Simulation summary

Calculations on IrSn2 (Fm-3m, #225) ((110) in-plane biaxial strain of +1.5%) with MS1 yield an average volume per atom of 21.4 Å^3/atom. Experimentally, unstrained IrSn2 (Fm-3m) has a volume of 21.22 Å³/atom (diffraction).